DFT results

Compound & Symmetry & experimental value & Functional & Remark & Result \\
\hline
orthorhombic SrCuO2 & - & - & r²SCANh & - & site magnetic moment (max.) 0.62 Bohr magnetons; μ_0M_s 0.00 T \\
barium calcium cobalt nitride (Ba4CaCo2N4) & P21/c & - & DFT-r2SCAN & the magnetic order is undecided & site magnetic moment (max.) 1.58 Bohr magnetons; μ_0M_s 0.18 T; energy by which FM order is favored over the best competing order 0.0 meV per magnetic atom \\
cobalt manganese oxide (Co3Mn7O11) & P1 & - & r²SCAN+U & - & site magnetic moment (max.) 4.17 Bohr magnetons; μ_0M_s 0.10 T; energy by which FM order is favored over the best competing order -50 meV per magnetic atom \\
marcasite LiO2 & Pnnm & - & DFT-r2SCAN & - & site magnetic moment (max.) 0.28 Bohr magnetons; μ_0M_s 0.00 T; energy by which FM order is favored over the best competing order -21 meV per magnetic atom \\
nickel oxide (Ni5O8) & C2/m & - & r²SCAN+U & - & site magnetic moment (max.) 1.66 Bohr magnetons; μ_0M_s 0.00 T; energy by which FM order is favored over the best competing order -80 meV per magnetic atom \\
Gd5Zn2As3O5 & P3m1 & - & LAK & the magnetic order is undecided & site magnetic moment (max.) 7.02 Bohr magnetons; μ_0M_s 0.30 T; energy by which FM order is favored over the best competing order -4 meV per magnetic atom \\
NiTi2O5 & Cmcm & - & r²SCAN+U & - & site magnetic moment (max.) 1.68 Bohr magnetons; μ_0M_s 0.00 T; energy by which FM order is favored over the best competing order -2 meV per magnetic atom \\
iron cobalt boride (Fe5CoB2) & Pmn21 & - & DFT-r2SCAN & - & site magnetic moment (max.) 2.62 Bohr magnetons; μ_0M_s 1.98 T; modulus of the electron spin polarization P(E_F) 37 %; energy by which FM order is favored over the best competing order 100 meV per magnetic atom \\
Ti-V-Tc compound Ti2VTc & Fm-3m & - & DFT-r2SCAN & - & site magnetic moment (max.) 2.06 Bohr magnetons; μ_0M_s 0.00 T; modulus of the electron spin polarization P(E_F) 0.00 %; energy by which FM order is favored over the best competing order -41 meV per magnetic atom \\
La-Nb-Co-Be compound La2NbCo3Be12 & P6/mmm & - & DFT-r2SCAN & - & site magnetic moment (max.) 1.26 Bohr magnetons; μ_0M_s 0.00 T; modulus of the electron spin polarization P(E_F) 0.00 %; energy by which FM order is favored over the best competing order -44 meV per magnetic atom \\
lanthanum nickel titanium oxide (La2NiTiO6) & P-1 & La2NiTiO6 (P21/c): ordered moment 2.05 μB (for Ni, 1.5 K, neutron powder diffraction) & DFT-r2SCAN & - & site magnetic moment (max.) 1.59 Bohr magnetons; μ_0M_s 0.00 T; energy by which FM order is favored over the best competing order -91 meV per magnetic atom \\
RbGdTi2O6 & Cmc21 & - & DFT-HSE06 & the magnetic order is undecided & site magnetic moment (max.) 6.88 Bohr magnetons; μ_0M_s 0.00 T; energy by which FM order is favored over the best competing order -1 meV per magnetic atom \\
MgBeMn2Ga4Mo3O16 & P3m1 & - & DFT-HSE06 & - & site magnetic moment (max.) 4.17 Bohr magnetons; energy by which FM order is favored over the best competing order -1 meV per magnetic atom \\
barium platinum iridium oxide (Ba2PtIrO6) & C2/m & - & DFT-r2SCAN & - & site magnetic moment (max.) 0.40 Bohr magnetons; μ_0M_s 0.00 T; energy by which FM order is favored over the best competing order -13.6 meV per magnetic atom \\
NiPtS2Br2 & P-3m1 & - & r²SCAN+rVV10 & the magnetic order is undecided & site magnetic moment (max.) 1.52 Bohr magnetons; μ_0M_s 0.18 T; energy by which FM order is favored over the best competing order 0.0 meV per magnetic atom \\
calcium nitride (Ca2N) & Pbcn & - & r²SCAN+rVV10 & the magnetic order is undecided & site magnetic moment (max.) 0.13 Bohr magnetons; μ_0M_s 0.16 T; modulus of the electron spin polarization P(E_F) 55 % \\
nickel manganese chloride (Ni2MnCl6) & P-3m1 & - & r²SCAN+U+rVV10 & the magnetic order is undecided & site magnetic moment (max.) 4.46 Bohr magnetons; μ_0M_s 0.00 T; energy by which FM order is favored over the best competing order -1 meV per magnetic atom \\
copper nickel gallium sulfide (Cu5NiGa2S8) & I-4m2 & - & DFT-r2SCAN & - & site magnetic moment (max.) 1.24 Bohr magnetons; μ_0M_s 0.00 T; modulus of the electron spin polarization P(E_F) 0.00 %; energy by which FM order is favored over the best competing order -24 meV per magnetic atom \\
YbFe2F6 & P42/mnm & - & r²SCAN+U & the magnetic order is undecided & site magnetic moment (max.) 3.43 Bohr magnetons; μ_0M_s 0.00 T; modulus of the electron spin polarization P(E_F) 0.00 %; energy by which FM order is favored over the best competing order -5 meV per magnetic atom \\
monoclinic Bi3FeMo2O12 & - & - & r²SCAN+U & - & site magnetic moment (max.) 3.85 Bohr magnetons; μ_0M_s 0.00 T; energy by which FM order is favored over the best competing order -4 meV per magnetic atom \\
Ag2Ni4MnFePd2(PO4)6 & C2 & - & r²SCAN+U & the magnetic order is undecided & site magnetic moment (max.) 4.29 Bohr magnetons; μ_0M_s 0.03 T; energy by which FM order is favored over the best competing order -1.8 meV per magnetic atom \\
BaV4O9 & P2/c & - & r²SCAN+U & - & site magnetic moment (max.) 0.78 Bohr magnetons; μ_0M_s 0.00 T; energy by which FM order is favored over the best competing order -3 meV per magnetic atom \\
strontium magnesium nickel oxide (SrMg30NiO32) & P4/mmm & - & r²SCAN+U & the magnetic order is undecided & site magnetic moment (max.) 1.69 Bohr magnetons; μ_0M_s 0.04 T; energy by which FM order is favored over the best competing order 0.0 meV per magnetic atom \\
iron palladium sulfide (FePdS) & P21/m & - & DFT-r2SCAN & - & site magnetic moment (max.) 2.88 Bohr magnetons; μ_0M_s 0.00 T; modulus of the electron spin polarization P(E_F) 0.00 %; energy by which FM order is favored over the best competing order -91 meV per magnetic atom \\
Y-Fe compound YFe3 & R-3m & ordered moment 1.77 μB (polycrystal, for Fe, 2 K, mean over Fe sites), saturation moment per atom 1.25 μB & DFT-r2SCAN & - & site magnetic moment (max.) 2.69 Bohr magnetons; μ_0M_s 1.20 T; modulus of the electron spin polarization P(E_F) 47 %; energy by which FM order is favored over the best competing order 92 meV per magnetic atom \\
Hf3ZrNb2Al2 & Pmmm & - & DFT-r2SCAN & - & site magnetic moment (max.) 0.45 Bohr magnetons; μ_0M_s 0.00 T; modulus of the electron spin polarization P(E_F) 0.00 %; energy by which FM order is favored over the best competing order -20 meV per magnetic atom \\
DyCo3B2 & P6/mmm & saturation moment per atom 1.267 μB (5 K, SQUID magnetometry) & DFT-r2SCAN & 4f moments left out & site magnetic moment (max.) 0.60 Bohr magnetons; μ_0M_s 0.00 T; modulus of the electron spin polarization P(E_F) 0.00 %; energy by which FM order is favored over the best competing order -16 meV per magnetic atom \\
chromium titanium vanadium oxide (CrTiVO6) & Pc & - & r²SCAN+U & - & site magnetic moment (max.) 2.33 Bohr magnetons; μ_0M_s 0.00 T; energy by which FM order is favored over the best competing order -1 meV per magnetic atom \\
Co-Ru-Be compound Co3RuBe4 & Fmm2 & - & DFT-r2SCAN & the magnetic order is undecided & site magnetic moment (max.) 1.56 Bohr magnetons; μ_0M_s 0.59 T; modulus of the electron spin polarization P(E_F) 70 %; energy by which FM order is favored over the best competing order 3 meV per magnetic atom \\
zinc chromium selenide (ZnCrSe2) & P-4m2 & - & HSEsol & the magnetic order is undecided & site magnetic moment (max.) 3.55 Bohr magnetons; μ_0M_s 0.51 T; energy by which FM order is favored over the best competing order 25 meV per magnetic atom \\
magnesium cobalt oxide (Mg3CoO4) & R-3m & - & r²SCAN+U & the magnetic order is undecided & site magnetic moment (max.) 2.62 Bohr magnetons; μ_0M_s 0.47 T; energy by which FM order is favored over the best competing order 0.0 meV per magnetic atom \\
iron gallium nitride (FeGa2N3) & Cmc21 & - & DFT-r2SCAN & - & site magnetic moment (max.) 3.41 Bohr magnetons; μ_0M_s 0.00 T; energy by which FM order is favored over the best competing order -521 meV per magnetic atom \\